## ordered SrNi2Mg1.5Zn1.5 (Cmmm, no. 65)
r2SCAN-L results
volume: 18.2 Å³/atom

## Re4CrSi3 (rhenium chromium silicide) (I4/mcm, no. 140)
MACE-MPA-0 (machine-learned potential) results
volume: 13.0 Å³/atom

## SiGeO4 (I-4)
r²SCAN results
volume: 15.3 Å³/atom

## ordered PbSe0.5Te0.5 (I41/amd, no. 141)
rSCAN results
volume: 32.3 Å³/atom

## InScO2 (indium scandium oxide) (Ima2, no. 46)
GGA-PBEsol results
volume: 16.4 Å³/atom

## LiZnCl3 (lithium zinc chloride) (C2/m, no. 12)
rVV10 results
volume: 22.5 Å³/atom

## Zr4Zn2S (zirconium zinc sulfide) (C2/m, no. 12)
GGA-PBEsol results
volume: 18.8 Å³/atom

## Mg3PtPd intermetallic (Cmcm, no. 63)
PET-MAD-S 1.6 (machine-learned potential) results
volume: 16.7 Å³/atom

## MnCo4AgTe2Se6 (R3m, no. 160)
GGA-PBEsol results
volume: 19.0 Å³/atom

## Cu2SiSe3 (Imm2, no. 44)
GGA-PBEsol results
volume: 20.3 Å³/atom

## In2Pd4SnSbBi2 (Cm)
PET-OMat-S (machine-learned potential) results
volume: 23.2 Å³/atom

## PbSnO3 (R3c)
r²SCAN results
volume: 13.7 Å³/atom
experiment: PbSnO3 (Fd-3m): volume 15.39 Å³/atom (diffraction)